Calculated properties

At the PET-OMat-S (machine-learned potential) level, CsSn2Cl5 [#140] (+1% equibiaxial strain in (001)) shows a volume of 33 Å³ per atom. In the lab, unstrained CsSn2Cl5 (I4/mcm) shows a volume of 30.91 Å³/atom (diffraction).